First-principles data

ordered GaTe0.5S0.5, free-standing 2D crystal | r2SCAN meta-GGA | enthalpy of mixing from the two-dimensional end members GaS and GaTe of the same structure type 33.55 meV atom⁻¹
Zr3WMo2N6 (zirconium tungsten molybdenum nitride) [R3, #146] | MACE-MPA-0 (machine-learned potential) | elastic modulus C11 296.2 GPa | elastic modulus C12 302.3 GPa | elastic modulus C13 236.6 GPa | elastic modulus C33 555.5 GPa | elastic modulus C44 102.3 GPa
D023 Pd3Tl | rSCAN | DOS near E_F (about ±0.4 eV) 0.394 states/eV per atom
BAl2P2As [Imm2], (100) surface, 3.7 Å film | DFT (PBEsol) | EA 3.95 eV
VCr3B3C [Amm2], (010) surface, 7.3 Å film | DFT (PBEsol) (remark: doubtful) | DOS near E_F (about ±0.2 eV) 0.821 states/eV per atom
rocksalt yttrium nitride (001) surface [Fm-3m, #225], 4.9 Å film | DFT (PBEsol) | surface energy per unit area 1.09 J/m^2
Tl3Al3Se5Te [Cm, #8] | revPBE+D3(BJ) | direction-averaged hole mass m_h (harmonic mean) 0.259 m_e
FeNiB2 (iron nickel boride) [Pmc2_1, #26], (010) surface plane, 7.9 Å film | DFT (PBE) (remark: doubtful) | work function Φ 5.12 eV
ordered Hf0.5Zr0.25Ti0.25O2 [C222, #21] | r2SCAN meta-GGA (remark: doubtful) | direction-averaged hole mass m_h (harmonic mean) 2.494 m_e
intermetallic Co2PdNi [R-3m, #166] | DFT (PBEsol) | heat of formation 0.08 eV atom⁻¹
Ta2Nb2CN3 (11-20) surface [P3m1, #156], 4.5 Å film | DFT (PBE) | work function Φ 4.03 eV
layered lithium cobalt oxide (11-20) surface [R-3m, #166], 4.2 Å film | RPBE | surface energy per unit area 1.89 J/m^2
ordered KTa0.5Nb0.5O3 [Amm2, #38], neutral O monovacancy (site 4 of 5), 30-atom cell, from the pure elements | r2SCAN meta-GGA | ΔE_f 6.14 eV
Cd3S2Se (11-20) surface [P-3m1, #164], 7.7 Å film | r2SCAN meta-GGA | surface energy per unit area 0.63 J/m^2
GeSi3O8 [Cmmm], neutral O vacancy (site 2 of 3), 24-atom cell | PBE0@PBE | computed largest eigenvalue gap in the neighborhood of the Fermi level 5.060 eV | computed occupied-unoccupied gap 5.060 eV
TiSi (titanium monosilicide) [Cmmm, #65], (100) surface plane, 3.6 Å film | DFT (PBE) (remark: doubtful) | DOS near E_F (about ±0.2 eV) 1.085 states/eV per atom
intermetallic PdCu3 [P4/mmm, #123], under -2% of biaxial strain in the (001) plane | DFT (PBEsol) | DOS near E_F (about ±0.4 eV) 0.364 states/eV per atom
ZnSnN2 (zinc tin nitride) [R3m, #160], (11-20) surface plane, 8.5 Å film | DFT (PBEsol) (remark: doubtful: it includes the strain energy of another functional's geometry) | surface energy per unit area 1.45 J/m^2
SnGe3 [P3m1], (11-20) surface, 10.4 Å film, hydrogen-capped | DFT (PBEsol) | distance between the slab's top and bottom atomic planes, not counting H 8.522 angstrom | minimum interatomic distance excluding H atoms 2.452 angstrom
BN (boron nitride) [Fmm2, #42], free-standing 2D crystal, 1 layer | revPBE (remark: doubtful: it includes the strain energy of another functional's geometry) | heat of formation -1.16 eV atom⁻¹
InGa2Sb3 (indium gallium antimonide) [P3m1, #156], neutral Ga on the In site, 24-atom cell, from the pure elements | MACE-MPA-0 (machine-learned potential) | ΔE_f -0.14 eV
BaAg2SnS4 (barium silver tin sulfide) [I222, #23], Sb dopant on a Sn site, 1 in 4 | SevenNet-0 (machine-learned potential) | substitutional energy 0.84 eV
intermetallic LiPd2Cu (110) surface [Fm-3m, #225], 10.6 Å film | r2SCAN meta-GGA (remark: doubtful: it includes the strain energy of another functional's geometry) | surface energy per unit area 1.35 J/m^2
intermetallic AuCuSn2 [P-6m2, #187] | PET-OMat-S (machine-learned potential) | atomic volume 21.6 Å³/atom
ilmenite-type magnesium titanate (0001) surface, 18.5 Å film | r2SCAN+rVV10 | EA 1.98 eV
K3TaO8 [I-42m], Na substituting for K (8-fold site), 1 in 6 | PET-OMAD-S+D3(BJ) (machine-learned potential) | substitutional energy 0.64 eV
Mg2H2O3 [P-3m1, #164], P dopant on an O site (6-fold site), 1 in 12 | r2SCAN+D4 | total spin moment m_s of the cell 1 μB | maximum local spin moment 0.324 μB
MgO (magnesium oxide), neutral O monovacancy, 54-atom cell | DFT (PBE) | computed largest eigenvalue gap in the neighborhood of the Fermi level 2.722 eV | computed occupied-unoccupied gap 2.722 eV; vs experiment: undoped MgO (Fm-3m): band gap = 7.8 eV
gamma-tin nitride, neutral Sn monovacancy (6-fold site), 28-atom cell, Sn-rich | PBE+D3 (remark: doubtful: it includes the strain energy of another functional's geometry) | ΔE_f 7.53 eV
Cu2TlSe2 [I4/mmm], (100) surface, 3.8 Å film | DFT (PBE) | work function Φ 4.88 eV
PtSn4 [Ccce], (001) surface, 9.6 Å film | DFT (PBEsol) | surface energy per unit area 0.79 J/m^2
diamond cubic Si [Fd-3m] | GFN1-xTB (tight binding) | speed of sound (longitudinal, polycrystalline) 8.306 km/s | transverse wave speed c_T in a polycrystalline solid 4.695 km/s | Debye temperature from elastic constants 555.0 K; vs experiment: longitudinal speed of sound = 8.43 km/s (approximate), transverse speed of sound = 5.84 km/s (approximate, anisotropic), Debye temperature = 645 K (compiled low-temperature limit)